Relaxed structures from a DFT study of H on O's site in Pb2ZrTiO6 (R3m)

They can include metastable forms and reference structures, such as a clean host or a free molecule. Learned potentials proposed many of the starting structures, and made any amorphous part.

A periodic cell (HO35Pb12Ti6Zr6, charge -1), relaxed in HSE06:
60
Lattice="5.7339 -6.621 -4.7477 -2.867 8.2762 -4.7477 5.7339 6.621 4.7477" pbc="T T T"
O 4.166 2.42 -7.551
Ti 2.936 1.654 -6.167
O 5.855 -1.625 -5.318
O 4.27 5.878 -5.31
O 7.173 5.856 -5.311
O 4.264 0.777 -5.227
O 2.896 3.204 -5.163
H 1.454 6.286 -4.974
Pb 0.197 3.483 -4.939
Pb 5.955 3.151 -4.818
Pb 8.423 8.216 -4.751
Zr 5.688 -0.065 -3.882
Zr 8.691 4.918 -3.894
Zr 3.032 4.973 -3.863
O 1.316 4.296 -3.024
O 1.616 -0.768 -2.9
O 7.358 -0.759 -2.888
O 5.829 1.75 -2.87
O 7.076 4.177 -2.906
O 8.469 6.708 -2.897
O 1.455 9.125 -2.9
O 0.187 1.77 -2.791
O 4.382 4.124 -2.751
O 2.818 6.724 -2.765
O 4.17 9.115 -2.77
O 7.199 9.142 -2.836
O 4.407 -0.963 -2.656
Pb 5.329 -3.369 -2.463
Pb 8.46 1.474 -2.508
Pb 2.665 1.609 -2.456
Pb 0.2 6.511 -2.464
Pb 6.013 6.503 -2.459
Ti 8.582 -1.694 -1.499
Ti 2.824 -1.648 -1.548
Ti -0.082 3.282 -1.508
Ti 5.694 3.28 -1.5
Ti 2.952 8.211 -1.496
O 8.679 0.012 -0.564
O 2.858 0.168 -0.572
O 7.248 2.527 -0.632
O 1.544 2.664 -0.593
O 7.161 7.451 -0.596
O 2.721 9.957 -0.563
O 4.423 2.546 -0.461
O 10.149 2.484 -0.496
O 5.889 4.973 -0.539
O 1.4 7.541 -0.538
O 4.244 7.477 -0.462
O 4.46 12.345 -0.439
Pb 5.407 -0.035 -0.111
Pb 8.384 4.838 -0.133
Pb 2.786 4.908 -0.041
Zr 2.71 1.647 0.881
Zr 8.478 1.593 0.853
Zr 5.722 6.658 0.883
O 8.566 3.417 1.73
O 2.967 3.448 1.898
O 4.295 5.792 1.926
O 4.37 10.703 1.98
Pb 5.493 3.132 2.224

A periodic cell (HO35Pb12Ti6Zr6, charge -1), relaxed in DD-RSH-CAM with forces of up to 0.11 eV/Å left:
60
Lattice="5.7339 -6.621 -4.7477 -2.867 8.2762 -4.7477 5.7339 6.621 4.7477" pbc="T T T"
O 4.154 2.425 -7.553
Ti 2.951 1.653 -6.159
O 5.85 -1.624 -5.329
O 4.285 5.874 -5.302
O 7.161 5.852 -5.323
O 4.274 0.788 -5.234
O 2.898 3.203 -5.174
H 1.467 6.267 -5.001
Pb 0.211 3.464 -4.883
Pb 5.981 3.146 -4.793
Pb 8.418 8.211 -4.719
Zr 5.674 -0.072 -3.872
Zr 8.708 4.921 -3.891
Zr 3.064 4.972 -3.853
O 1.353 4.291 -3.023
O 7.347 -0.767 -2.891
O 5.844 1.743 -2.869
O 7.095 4.162 -2.913
O 8.468 6.703 -2.895
O 1.453 9.137 -2.906
O 7.2 9.141 -2.864
O 0.184 1.781 -2.801
O 4.415 4.118 -2.762
O 2.819 6.732 -2.776
O 4.161 9.111 -2.775
O 4.377 -0.963 -2.684
Pb 5.324 -3.386 -2.469
Pb 8.441 1.473 -2.481
Pb 2.614 11.419 -2.487
Pb 2.661 1.615 -2.426
Pb 0.234 6.492 -2.443
Pb 6.039 6.502 -2.443
Ti 2.78 -1.62 -1.566
Ti 8.574 -1.695 -1.495
Ti -0.085 3.281 -1.503
Ti 5.696 3.283 -1.499
Ti 2.957 8.212 -1.496
O 8.664 0.014 -0.578
O 2.865 0.183 -0.562
O 7.24 2.528 -0.624
O 1.523 2.644 -0.593
O 5.897 4.976 -0.559
O 1.411 7.53 -0.551
O 7.165 7.465 -0.604
O 2.724 9.951 -0.569
O 10.139 2.496 -0.513
O 4.416 2.558 -0.481
O 4.25 7.48 -0.479
O 4.425 12.347 -0.462
Pb 5.389 -0.028 -0.086
Pb 8.376 4.836 -0.104
Pb 2.794 4.915 -0.005
Zr 2.704 1.648 0.893
Zr 8.465 1.588 0.858
Zr 5.711 6.67 0.88
O 8.575 3.406 1.737
O 7.322 5.862 1.819
O 2.958 3.453 1.894
O 4.276 5.793 1.897
O 4.402 10.711 1.958
